First-principles data

As2B3N2Sb (P3m1); GFN1-xTB (tight binding); electronic DOS in a window of about ±0.2 eV centered on the Fermi energy: 0.178 states/eV per atom; Hill shear modulus: 35.95 GPa; VRH-averaged elastic modulus E: 98.94 GPa; C11: 254.1 GPa; C12: 145.1 GPa; C13: 50.18 GPa
ordered Ge0.2Si0.8C (I-4); DFT-LDA; directionally averaged hole effective mass (harmonic mean): 0.492 m₀
yttrium silver germanide YAgGe (P-62m); PET-MAD-S 1.6 (machine-learned potential); Hill shear modulus: 49.20 GPa; VRH-averaged elastic modulus E: 123.4 GPa; C11: 139.6 GPa; C12: 44.09 GPa; C13: 60.84 GPa; C33: 145.0 GPa
rock-salt CaS (Fm-3m), uniaxial strain ∥ [001]: +2%, transverse dimensions constant; revPBE; strain energy per atom: 3.002 meV atom⁻¹; axial stress under uniaxial loading (tensile positive): 1.956 GPa
YAlN2 (P4/mmm); PET-OMat-S (machine-learned potential); Hill shear modulus: 134.8 GPa; VRH-averaged elastic modulus E: 322.1 GPa; C11: 366.7 GPa; C12: 58.50 GPa; C13: 97.40 GPa; C33: 341.3 GPa
Ge2NbSi2Ti3 (Pmmm); DFT (PBE); maximum first-shell bond length around germanium: 2.976 angstrom
FePTe3, ultrathin sheet; DFT (PBEsol); ionisation energy: 4.74 eV
zirconium ruthenium nitride ZrRuN (Pmn21); MACE-MPA-0 (machine-learned potential); Hill shear modulus: 47.52 GPa; VRH-averaged elastic modulus E: 130.3 GPa; polycrystalline Poisson's ratio ν (Hill average): 0.372; polycrystalline longitudinal sound velocity: 5.207 km/s; transverse acoustic velocity vT in polycrystalline form: 2.354 km/s; Debye temperature derived from elastic moduli: 333.4 K
InGa3Se4 (P3m1); PBE+D4; electron effective mass m*: 0.10 m₀
Br10K3ORe2 (I4/mmm), -2% uniaxial deformation along [001]; DFT (PBE); magnetic moment per atom: 0.18 μB per atom
Li-La compound Li3La (Fm-3m); SCAN; cell volume per atom: 26.5 Å3/atom
LiO4RbS (P63); DFT (PBE); formation energy: -1.92 eV per atom
Br2CdHNa (Pmmm); DFT (PBEsol); cell volume per atom: 22.1 Å3/atom
CSiTi2 (Pmmn); PET-MAD-S 1.6 (machine-learned potential); cell volume per atom: 13.2 Å3/atom
Ca3Hf3Cd2C2 (P-4m2); DFT (PBEsol); cell volume per atom: 20.7 Å3/atom
ordered Ge0.25Si0.75O2 (C2/m), +2% uniaxial deformation along [001]; r2SCAN meta-GGA; calculated minimum direct band gap: 4.490 eV
ordered Sn0.5Ge0.5S (Pmn21), +3.6% shear deformation between [001] and [100]; DFT-LDA; directionally averaged hole effective mass (harmonic mean): 0.309 m₀
GeBi2Se4, sheet; DFT-LDA (remark: doubtful); work function Φ: 5.04 eV
tin antimonide Sn3Sb5 (P4mm); PET-MAD-S 1.6 (machine-learned potential); K0: 36 GPa
indium phosphide InP (P-6m2); vdW-DF-cx; K0: 64 GPa [expt.: InP (F-43m): bulk modulus 71 GPa (from measured elastic constants)]
platinum germanide PtGe (I-4m2); PET-OMAD-S (machine-learned potential); formation energy: -0.10 eV per atom [expt.: PtGe (Pnma): formation enthalpy -90.79 kJ/mol (direct synthesis calorimetry)]
GeHfNiSi (Pm); DFT (PBE); cell volume per atom: 15.9 Å3/atom
Al6NP5 (P31m), +1.2% biaxial strain parallel to (0001); LAK; strain energy per atom: 3.848 meV atom⁻¹; average in-plane stress (tensile positive): 2.780 GPa
K2Zn3Te4 (P-43m), at 1 GPa; DFT (PBEsol); cell volume per atom: 34.0 Å3/atom
Al4As4GaP (R3m), +2% biaxial strain parallel to (0001); DFT (PBE); cell volume per atom: 23.7 Å3/atom
Ni-Mo compound NiMo (P-6m2), fixed NiFe cell; DFT (PBE); electronic DOS in a window of about ±0.2 eV centered on the Fermi energy: 0.716 states/eV per atom; mean magnitude of the group velocity on the Fermi surface: 6.051 10⁵ m/s; largest local spin magnetic moment μ_spin: 0.000 μ_B
lithium manganese fluoride Li2MnF6 (P42/mnm), -0.8% biaxial strain parallel to (001); DFT (PBEsol); cell volume per atom: 10.1 Å3/atom [expt.: unstrained Li2MnF6 (P-3m1): volume 10.44 Å³/atom (diffraction)]
Ba3F2O5Y2 (I4/mmm); SevenNet-0 (machine-learned potential); wavenumber of the lowest-lying optical phonon at the Brillouin zone centre (negative if imaginary): -54.44 cm^-1
Hf2S2SeTe (Pm), -1% uniaxial deformation along [010]; PBE+D3(BJ); cell volume per atom: 24.0 Å3/atom
Ga2PAs (Pm); DFT (PBE); calculated band gap: 0.69 eV [expt.: GaP0.5As0.5 (alloy, F-43m): band gap 2.05 eV]
Li6O6Te (R-3), +1.2% biaxial strain parallel to (0001); PET-OMAD-S (machine-learned potential); strain energy per atom: 1.150 meV atom⁻¹; average in-plane stress (tensile positive): 1.499 GPa
scandium yttrium aluminum nitride ScYAl2N4 (P4/mmm); SCAN; electron effective mass m*: 0.35 m₀